Simulation summary

Crystal & Symmetry & Case & Method & Remark & Result & experimental value \\
\hline
AgInPt3O8 & R3m & neutral O vacancy (site 2 of 4), 26-atom cell, from the pure elements & LAK & doubtful: it includes the strain energy of another functional's geometry & formation energy E_f 2.56 eV & - \\
(112̄0)-oriented w-boron nitride surface & - & d_slab = 6.4 Å & HSE & - & calculated min. direct gap 5.477 eV & BN (hexagonal (h-BN), P63/mmc): smallest direct gap = 6.4 eV (film, 300 K, photocurrent spectroscopy) \\
N₃TiZr₂ & #139 & neutral V_Zr defect, 30-atom cell, chemical potentials of the pure elements & r²SCAN & - & formation energy E_f 2.70 eV & - \\
HfMoS₃Te & #156 & neutral V_Te defect, supercell size: 24 atoms & rev-vdW-DF2 & - & average outward displacement of the defect's nearest neighbors -0.014 Å; largest atomic shift in the host crystal 0.047 Å & - \\
GeI₂LaY & #10 & - & DFT-LDA & - & mean atomic volume 32.9 A^3/atom & - \\
calcium manganese oxide (CaMnO₃) & #62 & N_O defect (5-fold site), doped with 8.33% nitrogen & r²SCAN & not the ground state & calculated largest energy gap near the Fermi level 0.422 eV; calculated ε(lowest unoccupied) − ε(highest occupied) 0.331 eV & undoped CaMnO3 (Pnma): band gap = 1.55 eV (onset of optical conductivity) \\
BrIPb & #160 & sheet, 1L & HSE06@PBE & doubtful & ionization energy 7.32 eV & - \\
Ag₂Co₅ & #12 & - & r2SCAN+rVV10 & - & density of states within about 0.4 eV of the Fermi energy 0.780 states/eV per atom; spin polarization P close to the Fermi level -65.93 %; largest atomic spin magnetic moment 2.031 μ_B & - \\
Ba₃Hf₂O₉Zr & #123 & vanadium replacing Hf, 1 of 4 replaced & DFT-LDA & - & cell length a 4.095 Å; lattice constant c 12.24 Å; mean distance between the dopant and its 6 nearest neighbours 1.960 Å; change in average atomic volume -2.710 % & - \\
CdMg₄O₆Zn & #12 & - & SevenNet-0 (machine-learned potential) & - & bulk modulus K 148 GPa & - \\
AsBrMo & #160 & sheet, 1L & r2SCAN+rVV10 & doubtful & ionization energy 6.20 eV & - \\
C₄MoSi₃ & #156 & - & GGA-PBE & - & mean atomic volume 11.1 A^3/atom & - \\